Computed values

With r2SCAN+D4, we obtain for orthorhombic HgI₂ (space group Pna2₁) a calculated band-gap energy of 1.85 eV. In the lab, HgI2 (tetragonal (red), P42/nmc) shows a band gap of 2.1 eV (single crystal). With r2SCAN+rVV10, we obtain for trigonal CaGe₂Br₆ (space group P3̄1m) a density ρ of 4.08 g cm⁻³ and an atomisation energy per atom of 3.24 eV per atom. With HSE06 hybrid DFT, we obtain for orthorhombic NaMoO₃F (space group Pnma) a calculated smallest direct gap of 5.02 eV, a density ρ of 3.70 g cm⁻³ and an energy relative to competing phases of 8 meV atom⁻¹. With phonons alone in PBEsol, at 300 K, we obtain for La2Ir2I (space group P-6m2) an electronic mean free path ℓ at T = 300 K of 2.6 nm. With r2SCAN+rVV10, we obtain for trigonal Ba₂H₃I (space group P3̄m1) a static k value of 10.1. With GGA-PBE, we obtain for hexagonal ScCrC₂ (space group P6₃/mmc) a cell volume per atom of 10.3 Å³ per atom. With r2SCAN+rVV10, we obtain for tetragonal Cs₂CrSnCl₆ (space group P4/mmm) a calculated band-gap energy of 0.00 eV. With r2SCAN meta-GGA, we obtain for Hf2BeSiTe (space group P-6m2) a magnetization M of 0.00 μ_B/atom. Calculations on AlOCl (space group Pmmn) with vdW-DF3-opt2 yield a formation energy per atom of -2.58 eV per atom. In the lab, it shows a formation enthalpy of -794.8 kJ/mol (powder, 298 K, solution calorimetry). Calculations on hexagonal ScNbSn (space group P6₃/mmc) with r2SCAN meta-GGA yield a cell volume per atom of 20.4 Å³ per atom. With r2SCAN meta-GGA, we obtain for half-Heusler ScNiBi a magnetization M of 0.00 μ_B/atom. With GGA-PBEsol, we obtain for K2SrCu (space group R-3m) a density ρ of 2.00 g cm⁻³ and a total density of states (TDOS) at E_F of 0.60 per eV per atom. Calculations on alpha-NaBH₄ (space group F4̄3m) with r2SCAN meta-GGA yield a formation energy per atom of -0.37 eV per atom. Experiment gives NaBH4 (Fm-3m) a formation enthalpy of -189 kJ/mol (298.15 K, quoted from the HSC 5.1 thermochemical database). Calculations on Rb3ZrF7 (space group P4/mbm) (element: Rb) with a learned potential, harmonic, on a structure that the potential relaxed and DFT didn't yield a lowest Γ-point optical phonon frequency from a machine-learned potential (negative if imaginary) of -44 cm⁻¹, a highest Γ-point phonon frequency without LO-TO splitting (machine-learning potential) of 608 cm⁻¹, a minimum phonon frequency over cell-doubling q-points with a machine-learned interatomic potential (negative values denote imaginary frequencies) of -51 cm⁻¹, a frequency of the most unstable phonon mode with a machine-learned interatomic potential (negative, or 0 if all modes are stable) of -51 cm⁻¹ and a MLIP maximum phonon frequency of 609 cm⁻¹. With r2SCAN meta-GGA, we obtain for trigonal CsNbMoN₄ (space group P31c) a formation energy per atom of -0.73 eV per atom. With r2SCAN meta-GGA, we obtain for rhombohedral GeP₃ (space group R3̄m) a cell volume per atom of 18.2 Å³ per atom. Measurements on it find a volume of 17.81 Å³/atom (diffraction). With r2SCAN meta-GGA, we obtain for CaO a clamped-ion permittivity ε_∞ computed with the r2SCAN functional of 3.52. In experiments on CaO (Fm-3m), the electronic permittivity is 3.28 (NaCl type). Calculations on K2Cu2ThS4 (space group C2/m) with r2SCAN meta-GGA yield a magnetization M of 0.00 μ_B/atom. With Boltzmann transport with scattering in proportion to the density of states (r2SCAN's bands fitted to HSE06's, with spin-orbit coupling), we obtain for hexagonal Y₂SiCl₂ (space group P6₃mc) (temperature: 600, bands: hse06, doping: 20) a thermopower at 600 K for electron doping of 10²⁰ cm⁻³ in the DOS scattering model of -211 uV/K and a thermopower at p = 10²⁰ cm⁻³ and T = 600 K with a scattering rate proportional to the density of states of 235 uV/K. Calculations on Mg2Ru2Al (space group I4/mmm) with r2SCAN meta-GGA yield a cell volume per atom of 15.8 Å³ per atom. With r2SCAN meta-GGA, we obtain for orthorhombic Ac₂BeO₄ (space group Pnma) a magnetization M of 0.00 μ_B/atom. With r2SCAN+rVV10, we obtain for Cd(NO3)Cl (space group P21) a magnetization M of 0.00 μ_B/atom. Calculations on tetragonal RbNa₂Mg₂Sb₄ (space group P4/nmm) with r2SCAN meta-GGA yield a formation energy per atom of -0.52 eV per atom. With r2SCAN meta-GGA, we obtain for jadeite-type NaAlGe₂O₆ a density ρ of 4.37 g cm⁻³, an energy relative to competing phases of 0 meV atom⁻¹ and an atomisation energy per atom of 5.20 eV per atom. Calculations on rhombohedral MgMnBr₆ (space group R3̄) with r2SCAN+rVV10 yield an effective mass of electrons of 1.45 m0. With r2SCAN+rVV10, we obtain for tetragonal BaHg₂Tl₆ (space group P4/mmm) a hyperbolic window width ΔE of 0.00 eV, a C* of 7, a lightness L* of 89, a redness (a*) of 0.00, a yellowness (b*) of 7 and a minimum principal-axis plasma energy ħω_p,min of 3.93 eV. Calculations on monoclinic Na₂SnO₃ (space group C2/m) with r2SCAN meta-GGA yield an ε_∞ of 3.21. Calculations on cubic BaTl₂Bi (space group Fm3̄m) (wavelength: 300, thickness: 10) with PBEsol, from the optical spectrum yield an ω_p,intra of 5.23 eV. Calculations on monoclinic CaLu₂Se₄ (space group P2/m) with r2SCAN+rVV10 yield an effective mass of electrons of 0.40 m0. Calculations on rhombohedral Ga₂NbS₂ (space group R3m) (wavelength: 633, thickness: 10) with r2SCAN, from the optical spectrum yield an ω_p,intra of 4.88 eV. With r2SCAN meta-GGA, we obtain for filled skutterudite BaOs₄As₁₂ a cell volume per atom of 18.8 Å³ per atom. With r2SCAN+rVV10, we obtain for trigonal K₃Au₄Zn₅ (space group P3̄m1) a spin polarization P of the electric current (P < 0 for minority spin) of 0.0 %, a square root of the Fermi-surface average of v_F² of 9.09 10⁵ m/s, a minimum plasma energy ħω_p over all directions of 1.79 eV, a ρλ of 19.3 10⁻¹⁶ Ω m², a ρ_0λ along the optimal transport axis of 13.8 10⁻¹⁶ Ω m² and a ρ × λ (worst-case axis) of 89.1 10⁻¹⁶ Ω m².